Simulation summary

PBE gives fct PtFe (at 5 gigapascals) a net spin moment of 1.62 μB/atom. Measurements on PtFe (P4/mmm) at ambient pressure find a net moment of 1.7 μB/atom.